{"compound": "rhombohedral ScBiMn2O6", "space_group": "R3", "system": "+1.2% [0001] uniaxial strain", "method": "PBEsol", "atomic volume [Å³ per atom]": 11.4}
{"compound": "rhombohedral Hg5S4Se", "space_group": "R3m", "method": "vdW-DF-cx", "atomic volume [Å³ per atom]": 25.9}
{"compound": "trigonal InNO4", "space_group": "P3221", "method": "SevenNet-0 (machine-learned potential)", "atomic volume [Å³ per atom]": 11.1}
{"compound": "Sn2GeSi", "space_group": "P-4m2", "method": "BLYP", "atomic volume [Å³ per atom]": 31.3}
{"compound": "tetragonal ZrTiO4 (zirconium titanate)", "space_group": "P-4m2", "method": "PBE", "atomic volume [Å³ per atom]": 10.8}
{"compound": "rock-salt tin selenide", "method": "LDA", "atomic volume [Å³ per atom]": 25.5, "observed": "volume = 27.27 Å³/atom (diffraction)"}
{"compound": "cubic Pb3SnO", "space_group": "Pm-3m", "method": "PBE", "atomic volume [Å³ per atom]": 26.4}
{"compound": "orthorhombic SnO2 (tin dioxide)", "space_group": "Fddd", "method": "rigid-ion Morse (force field)", "atomic volume [Å³ per atom]": 24.1, "observed": "SnO2 (P42/mnm): volume = 11.91 Å³/atom (diffraction)"}
{"compound": "orthorhombic HgZn3Se2Te2", "space_group": "Pmm2", "system": "(001) in-plane biaxial strain of +1%", "method": "PBE+D3(BJ)", "atomic volume [Å³ per atom]": 27.2}
{"compound": "MnCd3", "space_group": "P4/mmm", "method": "PET-OMat-S (machine-learned potential)", "remark": "doubtful: it relaxed to a cell whose proportions differ from the given one's by over 8%", "atomic volume [Å³ per atom]": 18.2}
{"compound": "zinc-blende copper(I) bromide", "method": "LDA", "atomic volume [Å³ per atom]": 20.8, "observed": "volume = 23.03 Å³/atom (diffraction)"}
{"compound": "tetragonal Li2AlInTe4", "space_group": "I-4", "method": "PET-OMat-S (machine-learned potential)", "atomic volume [Å³ per atom]": 32.4}
{"compound": "trigonal Te (tellurium)", "space_group": "P3221", "method": "r2SCAN+D3(BJ)", "atomic volume [Å³ per atom]": 37.4}
{"compound": "tetragonal YSc2GaN4", "space_group": "P4/mmm", "system": "(001) in-plane biaxial strain of +1.5%", "method": "PET-MAD-S 1.6 (machine-learned potential)", "atomic volume [Å³ per atom]": 12.2}
{"compound": "HfTaSnS6", "space_group": "P3m1", "system": "at 4 GPa", "method": "LDA", "atomic volume [Å³ per atom]": 18.6}
{"compound": "orthorhombic In2AlAsSb2", "space_group": "Imm2", "method": "PBEsol", "atomic volume [Å³ per atom]": 30.4}